crystal	space group	system	functional	remark	result	experiment
WTi3C4	R-3m	(11-20) surface, 6.1 Å film	DFT-PBE	-	surface energy 3.23 J/m2	-
orthorhombic Sn3MgO4	Pmm2, No. 25	-	SevenNet-l3i5+D3(BJ) (machine-learned potential)	without LO-TO splitting	highest zone-center phonon 554 cm-1	-
monoclinic AgAuNb2Sc2	Cm, No. 8	-	DFT-r2SCAN	-	density of states within about 0.2 eV of the Fermi level 0.730 states/eV per atom	-
orthorhombic WTa2CN2	Amm2, No. 38	(010)-oriented surface, 9.2 Å thick film	PET-OMAD-S (machine-learned potential)	-	surface energy 3.27 J/m2	-
Ge3Si	R3m	-	DFT (LDA)	doubtful: it includes the strain energy of another functional's geometry	formation energy 0.01 eV/atom	-
trigonal Ga2AlIn3N6	P31m, No. 157	(10-10)-oriented surface, 5.1 Å thick film	HSE06@PBE	-	electron affinity 4.48 eV	-
tetragonal TiZrO4	I-4m2, No. 119	-	LAK	-	calculated widest gap near the Fermi level 2.734 eV; calculated gap between filled and empty levels 2.734 eV	TiZrO4 (alloy, Pbcn): band gap = 3.65 eV (diffuse reflectance at room temperature)
rhombohedral HgCeO3	R32, No. 155	point defect Vac_Hg^{×}, relative to the pure elements, supercell of 30 atoms	PET-OMat-S (machine-learned potential)	-	formation energy 2.34 eV	-